Computed values

Task: estimate the r2SCAN result for tetragonal Al₃As₂Sb (I4̄m2, tetragonal) (+0.75% [001] uniaxial strain).
Answer: harmonic average of the effective mass of holes over crystal directions 0.240 m0, E(ε) − E(0) 0.316 meV/atom and uniaxial stress (tension positive) 0.545 GPa

Q: What does PBEsol+D3(BJ) give for cuprite red copper oxide (+2.4% equibiaxial strain in (001), other strain components zero)?
A: The harmonic average of the effective mass of holes over crystal directions is 0.426 m0, the E(ε) − E(0) is 11.79 meV/atom and the average in-plane stress (tensile positive) is 6.043 GPa.
As measured, unstrained Cu2O (cuprite, Pn-3m) has a hole mass of 0.58 m_e.

Q: What does r2SCAN give for tetragonal Pb₂TiHfO₆ (P4/mmm, tetragonal) (external pressure of 2 GPa)?
A: The harmonic average of the effective mass of holes over crystal directions is 0.460 m0.

Task: estimate the r2SCAN+rVV10 result for WMoSe2Te2 (P-6m2) (+2.4% biaxial strain in the (0001) plane, other dimensions held) (remark: doubtful: the gap is so narrow that the bands may be inverted).
Answer: harmonic average of the effective mass of holes over crystal directions 0.603 m0

Q: What does PBEsol give for Y2Mn2O7 (Fd-3m) (-1.5% uniaxial strain along [001]) (remark: doubtful)?
A: The harmonic average of the effective mass of holes over crystal directions is 1.935 m0.

Task: estimate the WC result for rhombohedral Cs₂HfBr₃I₃ (R3m, rhombohedral).
Answer: harmonic average of the effective mass of holes over crystal directions 0.777 m0

Q: What does rev-vdW-DF2 give for PbSnSSe (Amm2) (-2% uniaxial strain along [100]) (remark: doubtful)?
A: The harmonic average of the effective mass of holes over crystal directions is 0.138 m0.

Q: What does PBE+D3(BJ) give for orthorhombic RbPbI₂Br (Pmmm, orthorhombic) (external pressure of 8 GPa)?
A: The harmonic average of the effective mass of holes over crystal directions is 0.197 m0.

Task: estimate the PBEsol result for Cd2ZnTe3 (Cmc21).
Answer: harmonic average of the effective mass of holes over crystal directions 0.178 m0

Q: What does vdW-DF-C09 give for rhombohedral LaScB₂O₆ (R3̄, rhombohedral) ([112̄0] axis strained by +1.5%, remaining dimensions unchanged) (remark: doubtful)?
A: The harmonic average of the effective mass of holes over crystal directions is 1.820 m0.

Task: estimate the PBE result for rhombohedral ScGaZnO₄ (R3m, rhombohedral) (-1.5% [112̄0] uniaxial strain) (remark: doubtful).
Answer: harmonic average of the effective mass of holes over crystal directions 1.281 m0

Q: What does PBE+D3(BJ) give for orthorhombic Mg₂Zn₂TeSe₃ (Fmm2, orthorhombic) (-0.75% equibiaxial strain in (001))?
A: The harmonic average of the effective mass of holes over crystal directions is 0.367 m0.

Task: estimate the r2SCAN result for rhombohedral lanthanum aluminium oxide (R3̄c, rhombohedral).
Answer: harmonic average of the effective mass of holes over crystal directions 1.630 m0

Task: estimate the PBE+D3(BJ) result for trigonal Al₄TeSe₂S (P3m1, trigonal).
Answer: harmonic average of the effective mass of holes over crystal directions 0.311 m0

Task: estimate the PBEsol+D3(BJ) result for SnZnO2 (P4/nmm).
Answer: harmonic average of the effective mass of holes over crystal directions 0.643 m0

Task: estimate the r2SCAN result for tetragonal BaPbTiO₄ (I4mm, tetragonal).
Answer: harmonic average of the effective mass of holes over crystal directions 0.792 m0